cubic ruthenium diselenide / r2SCAN-L / heat of formation -0.47 eV per atom [experiment: formation enthalpy -160 kJ/mol (at 298 K, from decomposition pressures)]
D022 vanadium trialuminide / r2SCAN / net spin moment 0.00 μB/atom
AuGa2 (Fm-3m) / optB86b-vdW / G_iso 16.5 GPa / isotropic modulus of elasticity E 46.0 GPa / orientation-averaged Poisson's ratio 0.395 / elastic stiffness c11 86.7 GPa / elastic stiffness c12 65.7 GPa / elastic stiffness c13 65.7 GPa
theta-copper dialuminide / revPBE / bulk modulus B 96 GPa [experiment: bulk modulus 117 GPa (powder, equation of state fit)]
In (I4/mmm) / RPBE / elastic stiffness c33 33.8 GPa / elastic stiffness c44 4.9 GPa / elastic stiffness c66 2.8 GPa [experiment: C33 44.9 GPa (tetragonal, single crystal), C44 6.6 GPa (tetragonal), C66 12 GPa (tetragonal, In type)]
chromium gallium carbide (P6₃/mmc, #194) / HSE06+D3 (remark: in its own antiferromagnetic order) / net spin moment 0.00 μB/atom
BiTeCl (P63mc), on the r2SCAN+rVV10 structure / G0W0 and the Wannier-Mott model, for the lowest exciton, which may be dark or indirect (remark: with the binding by the Wannier–Mott model) / calculated Eg,opt 2.04 eV [experiment: band gap 0.77 eV (an absorption edge that doping may raise slightly, at 5 K, by infrared transmission, on thin flakes)]
chalcopyrite ZnSnP2 (I-42d) / vdW-DF-cx / atomic volume 22.5 Å³/atom
SnGeS3 (P21/c) / r2SCAN0 / lattice parameter along the a axis 7.576 Å / cell length b 10.936 Å / c 6.810 Å / interaxial angle β 106.44 degrees [experiment: b = 10.22, c = 6.873 Å (on the paper's own axes)]
B20 iron germanide / r2SCAN / longitudinal sound velocity 4.89 km/s / transverse speed of sound 2.86 km/s / Debye temperature θD 399 K [experiment: Debye temperature 390 K (cubic B20, single crystal, calorimetric, low-temperature specific heat)]
silver orthoperiodate (R3̄c, #167) / PBEsol / lattice parameter along the a axis 5.833 Å / c 32.597 Å [experiment: a = 5.937, c = 32.147 Å (diffraction)]
Heusler alloy Ru₂TiGe / vdW-DF-cx / heat of formation -0.72 eV per atom
Cr1 Na1 O6 Si2 (C2/c, #15) / LDA (remark: in its own antiferromagnetic order) / net spin moment 0.00 μB/atom
β-silver molybdate / HSE06 (remark: of the electrons alone, at long wavelengths) / n 2.02 / birefringence magnitude 0.000
Al1 Be1 H1 O5 Si1 (P2₁/c, #14) / r2SCAN+D3 (remark: of the electrons alone, at long wavelengths) / n 1.66 / birefringence magnitude 0.0196 [experiment: refractive index 1.66 (euclase, at 589 nm), size of the birefringence 0.02 (euclase, at 589 nm, natural mineral)]
alpha-terbium / rVV10 / bulk modulus B 42 GPa [experiment: bulk modulus 39.9 GPa (α, hcp, isothermal)]
cubic perovskite barium titanate / vdW-DF-cx / G_iso 118 GPa / isotropic modulus of elasticity E 289 GPa / orientation-averaged Poisson's ratio 0.230 / elastic stiffness c11 318 GPa / elastic stiffness c12 109 GPa / elastic stiffness c13 109 GPa [experiment: Young's modulus 120 GPa (cubic, ceramic, above Tc), C11 214 GPa (cubic), C12 140 GPa (cubic); BaTiO3 (P4mm): Poisson's ratio 0.31 (polycrystal); BaTiO3 (tetragonal, P4mm): shear modulus 67 GPa (293 K, polycrystal average from single-crystal data)]
BaSO4 (Pnma) / HSE06 / elastic stiffness c33 100 GPa / elastic stiffness c44 3.7 GPa / elastic stiffness c66 19.3 GPa
K2Hg(CN)4 (Fd-3m) / B3LYP / atomic volume 25.3 Å³/atom [experiment: volume 23.61 Å³/atom (diffraction)]
L12 Zr₃Al / r2SCAN+rVV10 / G_iso 60.3 GPa / isotropic modulus of elasticity E 152 GPa / orientation-averaged Poisson's ratio 0.257 / elastic stiffness c11 156 GPa / elastic stiffness c12 78.3 GPa / elastic stiffness c13 78.3 GPa [experiment: Young's modulus 135 GPa (L1_2)]
YIG (Ia3̄d, #230) / revPBE / calculated bandgap energy 0.79 eV [experiment: band gap 2.8 eV]
scheelite-type calcium molybdate (I4₁/a, #88) / r2SCAN+D4 / elastic stiffness c33 136 GPa / elastic stiffness c44 38.5 GPa / elastic stiffness c66 47.8 GPa [experiment: C33 126.5 GPa (single crystal), C44 36.9 GPa (tetragonal 4/m, single crystal), C66 45.1 GPa (tetragonal, single crystal, 298 K)]
Ca1 P2 Zn2 (P3̄m1, #164), r²SCAN-relaxed geometry / G0W0 from PBE / calculated minimum vertical gap between the valence and conduction bands 1.84 eV
B21 W5 (P6₃/m, #176) / r2SCAN+rVV10 (remark: in the model cell's axes, which needn't be the real crystal's) / elastic stiffness c11 645 GPa / elastic stiffness c12 111 GPa / elastic stiffness c13 149 GPa / elastic stiffness c33 563 GPa / elastic stiffness c44 274 GPa / elastic stiffness c66 267 GPa